SevenNet-l3i5 (machine-learned potential) gives Sc2AlSb3 [P-6m2] a volume of 25.8 Å^3/atom. PET-OMat-S+D3(BJ) (machine-learned potential) gives InAlSb2 [P3m1] a volume of 32.0 Å^3/atom. LAK predicts that a sheet of Hf2TiS3Se3 has an ionisation energy of 6.16 eV. PET-OMat-S+D3(BJ) (machine-learned potential) predicts that Hf2SSe3 [P3m1] (ε_[11-20] = +1.2%, uniaxial) has a strain energy of 1.254 meV atom⁻¹ and an axial stress under uniaxial loading (tensile positive) of 1.373 GPa. MACE-MPA-0 (machine-learned potential) predicts that B2CoNi [P4/mmm] has a C44 of 133.0 GPa, a νH of 0.337, a polycrystalline longitudinal elastic wave velocity vl of 8.473 km s⁻¹, a transverse elastic wave velocity in the polycrystal of 4.201 km s⁻¹ and a Debye temperature (elastic) of 711.8 K. r2SCAN gives HfW2N3 [P2/m] a volume of 10.6 Å^3/atom. LDA predicts that Ge5SiN8 [I-4] ((001) biaxial strain, ε = +1.5%) has a calculated band-gap energy of 1.73 eV. HSE06@PBE gives SnGe2SiO8 [Cmmm] a calculated band-gap energy of 3.66 eV. Experimentally, SnF2 (P212121) has a volume of 18.11 Å³/atom (diffraction). MACE-MPA-0 (machine-learned potential) predicts that β-SnF2 [P212121] (remark: doubtful: it relaxed to a cell whose proportions differ from the given one's by over 8%) has a volume of 20.4 Å^3/atom. HSE03 gives SnWO5 [Amm2] ((010) biaxial strain, ε = -1%) a calculated band-gap energy of 1.02 eV. SevenNet-0 (machine-learned potential) predicts that MgCdZn2Se4 [Cm] (remark: without LO-TO splitting) has a highest optical phonon frequency at Γ of 269 1/cm. HSE06@PBE gives NaGaH4 [P42/nmc] a calculated band-gap energy of 4.73 eV.